{"formula": "L12 TiRh3", "xc": "PET-MAD-S 1.6 (machine-learned potential)", "mean atomic volume [A^3/atom]": 14.0, "experiment": "volume 13.96 Å³/atom (diffraction)"}
{"formula": "ordered TiIn0.5Ga0.5", "sg": "P4/mmm", "xc": "r2SCAN+D3(BJ)", "mean atomic volume [A^3/atom]": 16.8}
{"formula": "ordered In0.5Al0.5S", "sg": "I4/mcm", "xc": "PET-MAD-S 1.6 (machine-learned potential)", "mean atomic volume [A^3/atom]": 23.0}
{"formula": "AgCu5", "sg": "P4/mmm", "xc": "r2SCAN+SOC", "mean atomic volume [A^3/atom]": 12.5}